Calculated properties

HSE06 run on FrPdH in Cmcm finished: bulk modulus B_0 = 16 GPa
r²SCAN run on ZnPdY₂O₆ in R-3, #148 finished: bulk modulus B_0 = 123 GPa
PET-OMAD-S (machine-learned potential) run on AuTi₂C MAX phase finished: bulk modulus B_0 = 156 GPa
HSE06 run on ZnLaSi in P6₃/mmc, #194 finished: bulk modulus B_0 = 80 GPa
PBEsol run on Al₃AuRu₂ in P4/mmm, #123 finished: bulk modulus B_0 = 191 GPa
PET-OMat-S (machine-learned potential) run on Zn₂Cu₄Ge₂Se₅S₃ in P1, #1 finished: bulk modulus B_0 = 64 GPa
PBEsol run on CdLi₄N₂ in R-3m, #166 finished: bulk modulus B_0 = 66 GPa
rVV10 run on Ga₇InSe₆S₂ in P3m1, #156 finished: bulk modulus B_0 = 31 GPa
rVV10 run on Pt₂HfS₄Se₂ in P-3m1, #164 finished: bulk modulus B_0 = 45 GPa
PET-MAD-S 1.6 (machine-learned potential) run on Th₄N₄BrCl₃ in I4mm, #107 finished: bulk modulus B_0 = 70 GPa
LDA run on LaH₂Br in R-3m, #166 finished: bulk modulus B_0 = 40 GPa
PBEsol run on Zn₃Ge₅ in R-3m, #166 finished: bulk modulus B_0 = 73 GPa
PBEsol run on Sc₂SbTe in P-6m2, #187 finished: bulk modulus B_0 = 70 GPa
PET-OMAD-S (machine-learned potential) run on InZr₃N in Pmmm, #47 finished: bulk modulus B_0 = 113 GPa
PBEsol run on VTa₂WC₃ in R3m, #160 finished: bulk modulus B_0 = 305 GPa
PET-OMAD-S (machine-learned potential) run on Sc₃BSn in Pm-3m, #221 finished: bulk modulus B_0 = 84 GPa
PBEsol run on zirconium silicate in I-4m2, #119 finished: bulk modulus B_0 = 107 GPa; vs experimental value: ZrSiO4 (zircon, I41/amd): bulk modulus 233.3 GPa (293 K, resonant ultrasound spectroscopy)
MACE-MPA-0 (machine-learned potential) run on Hg₃ZnS₄ in R3m, #160 finished: bulk modulus B_0 = 51 GPa
PBEsol0 run on Tl₂CsI₃ in P-3m1, #164 finished: bulk modulus B_0 = 15 GPa
Stillinger-Weber (force field) run on Zn₄Cd₃Se₇ in R3, #146 finished: bulk modulus B_0 = 61 GPa
PBEsol run on Ba₄AsBiO in I4mm, #107 finished: bulk modulus B_0 = 36 GPa
PET-OMat-S (machine-learned potential) run on Ni₂Mo₃ in C2/m, #12 finished: bulk modulus B_0 = 231 GPa
HSE06 run on Cs₄Si₂AsP₃ in Cm, #8 finished: bulk modulus B_0 = 17 GPa
PET-OMAD-S (machine-learned potential) run on Ag₂Au in Immm, #71 finished: bulk modulus B_0 = 128 GPa